First-principles data

Cd2MgSSe2 in I-4m2 was studied in GGA-PBE, where its bulk modulus equals 47 GPa.
Within GLLB-SC, CuGaI4 in I-4 (+2.25% biaxial strain in the (001) plane, other dimensions held) is found to have a calculated band gap of 3.20 eV.
Within GGA-PBE, orthorhombic SnSi$_{2}$O$_{6}$ in C222 (remark: doubtful) is found to have a hole mass (harmonic mean over directions) of 1.944 m_e.
Within GGA-PBEsol, orthorhombic MoCo$_{2}$B$_{4}$ in Immm is found to have a density of states within about 0.2 eV of the Fermi level of 0.264 states/eV per atom.
AuLiBrI in P3m1 was studied in PBE+D3, where its mean electron effective mass equals 0.24 m_e.
trigonal GaAl$_{5}$N$_{3}$As$_{3}$ in P3m1 was studied in r²SCAN, where its bulk modulus equals 108 GPa.
Within GGA-PBE, TmV4Ni5In2 in P4/mbm is found to have a volume of 14.8 Å³/atom.
An ultrathin sheet of ZrSn$_{3}$S$_{8}$ (uniaxially strained in-plane by -0.75%, normal to a shortest lattice vector) was studied in r²SCAN, where its calculated smallest direct gap equals 1.556 eV.
half-Heusler MnPtSn in F-43m was studied in GGA-PBEsol, where its density of states within about 0.2 eV of the Fermi level equals 0.624 states/eV per atom, its mean Fermi velocity equals 5.069 10⁵ m/s, its spin polarisation near the Fermi level equals -20.80 % and its largest spin moment on one atom equals 3.632 μB. Measurements on MnPtSn (F-43m) find an ordered moment of 3.52 μB (cubic half-Heusler, for Mn, 2 K, powder neutron diffraction).
anti-Ruddlesden–Popper Ca$_{4}$As$_{2}$O (+2% [001] uniaxial strain) was studied in GGA-PBEsol, where its mean transverse strain equals -0.359 %.
skutterudite LaRu$_{4}$As$_{12}$ was studied in GGA-PBEsol, where its density equals 7.802 g/cm³, its mean distance to the nearest neighbour equals 2.484 Å, its lattice constant a equals 8.499 Å and its mean distance from the As site to its 4 nearest neighbours equals 2.500 Å. Experimentally, it has a = 8.508 Å.
trigonal VPtSSe$_{3}$ in P3m1 was studied in PBE+D3(BJ), where its net magnetic moment equals 0.21 μB/atom.